First-principles data

Compound	Space group	System	experiment	Functional	Remark	Result
cubic Hg7Cd24TcTe32 (mercury cadmium technetium telluride)	P-43m, no. 215	-	-	r2SCAN+rVV10	-	V/N 34.6 A^3/atom
monoclinic ZrVO4 (zirconium vanadium oxide)	P2/c, no. 13	-	-	HSE06	-	V/N 10.3 A^3/atom
Ti2MnPdSb2	R3m	-	-	r2SCAN	-	magnetic moment per atom 0.00 μB per atom
monoclinic Bi8In3Nb4PO28	P2/m, no. 10	-	-	HSE06	-	density ρ 8.01 g/cc; signed distance to the hull of all other phases (positive above) 165 meV per atom
trigonal Ba6PtAu intermetallic	P-31c, no. 163	-	-	r2SCAN	-	formation energy per atom -0.50 eV per atom
Zr2Ti3Os	R-3m	-	-	r2SCAN	-	bulk modulus B_0 142 GPa
cubic Hf3As4 (hafnium arsenide)	I-43d, no. 220	-	-	HSE06	-	theoretical E_g 0.00 eV
LiNbO3-type zinc tin trioxide(10-10)	R3c, no. 161	-	-	HSE06, as a correction to r2SCAN+rVV10	-	ionization potential from the HSE06 hybrid functional 7.78 eV; depth of the HSE06 conduction band minimum below the vacuum level 4.60 eV
tetragonal Zr3Tc2Tl intermetallic	P4/mmm, no. 123	-	-	r2SCAN	-	magnetic moment per atom 0.00 μB per atom
orthorhombic ScHf4N5 (scandium hafnium nitride)	Immm, no. 71	(010) surface	-	r2SCAN	-	E_vac − E_F 1.99 eV
tetragonal BaCaTe4 (barium calcium telluride)	I422, no. 97	-	-	r2SCAN+rVV10	-	bulk modulus B_0 36 GPa
rhombohedral BiCr8Mo7F48 (bismuth chromium molybdenum fluoride)	R-3, no. 148	-	-	r2SCAN+U	-	V/N 13.1 A^3/atom
triclinic Li4Cr3Ti3V2O16	P1, no. 1	-	-	r2SCAN	-	V/N 10.2 A^3/atom
monoclinic Li2CuF4 (lithium copper fluoride)	Pc, no. 7	-	-	r2SCAN	-	largest atom-resolved magnetic moment 0.77 μ_B; magnetization 0.00 T; energy by which FM order is favored over the best competing order -1 meV per magnetic atom
Co16Ru47Ge	Cm	-	-	r2SCAN	-	density ρ 11.71 g/cc; signed distance to the hull of all other phases (positive above) 134 meV per atom; atomization energy per atom 5.74 eV per atom; total DOS at the Fermi energy 0.94 per eV per atom
ErNi2B	Pnma	-	-	r2SCAN	-	density ρ 9.92 g/cc; signed distance to the hull of all other phases (positive above) 142 meV per atom; total DOS at the Fermi energy 0.65 per eV per atom
NbIrZn	P-62m	(10-10) surface	-	RPA, on RPBE's structures	-	CO adsorption energy (RPA) -2.00 eV
cubic Tl2Pt2O7 (thallium platinum oxide)	Fd-3m, no. 227	-	-	r2SCAN+rVV10	-	bulk modulus B_0 206 GPa
tetragonal Y2Au2Sn intermetallic	P42/mnm, no. 136	-	-	r2SCAN+rVV10	-	formation energy per atom -0.93 eV per atom
orthorhombic PrNiGe (praseodymium nickel germanide)	Pnma, no. 62	-	-	r2SCAN	-	V/N 19.4 A^3/atom
cubic LiBC4N4 (LiTCB)	P-43m, no. 215	-	-	HSE06	-	theoretical E_g 8.01 eV
orthorhombic Pd3Sn2P (palladium tin phosphide)	Cmc21, no. 36	-	-	r2SCAN	-	formation energy per atom -0.47 eV per atom
tetragonal LaCuOTe (lanthanum copper oxytelluride)	P4/nmm, no. 129	-	-	HSEsol	-	V/N 19.8 A^3/atom
rhombohedral TiS2 (titanium(IV) sulfide)	R-3m, no. 166	interstitial beryllium atom	-	the study of a defect (r2SCAN+rVV10, against HSE06's band edges)	-	defect formation energy at mid-gap under the most favorable growth conditions 1.47 eV; interstitial E_f at E_F = E_g/2 (elemental chemical potential) -0.81 eV
ThTiO4	I41/amd	-	-	HSE06	-	theoretical E_g 5.50 eV
orthorhombic In2TiO5 (indium titanate)	Pnma, no. 62	-	density = 6280 kg/m³	r2SCAN	-	density ρ 6.23 g/cc; signed distance to the hull of all other phases (positive above) 0 meV per atom; atomization energy per atom 5.36 eV per atom
orthorhombic SrMg4Zn intermetallic	Pmma, no. 51	-	-	r2SCAN	-	density ρ 2.71 g/cc; signed distance to the hull of all other phases (positive above) 9 meV per atom; atomization energy per atom 1.79 eV per atom; total DOS at the Fermi energy 0.45 per eV per atom
In2Ga4O9	C2/m	-	-	evGW0	-	theoretical E_g 4.46 eV
chalcopyrite copper aluminium diselenide	-	-	band gap = 2.67 eV (295 K)	an optimally tuned hybrid with spin-orbit coupling	-	theoretical E_g 2.58 eV
orthorhombic Sr3Hg3Sn2 intermetallic	Cmcm, no. 63	-	-	r2SCAN	-	magnetic moment per atom 0.00 μB per atom
tetragonal Ag8Cu8Hg8Ge7MoS32	I-4, no. 82	-	-	r2SCAN	the magnetic order is undecided	largest atom-resolved magnetic moment 1.05 μ_B; magnetization 0.02 T; energy by which FM order is favored over the best competing order 0.0 meV per magnetic atom
cubic Cd7ZnTe8 (cadmium zinc telluride)	F-43m, no. 216	-	-	r2SCAN+rVV10	-	bulk modulus B_0 44 GPa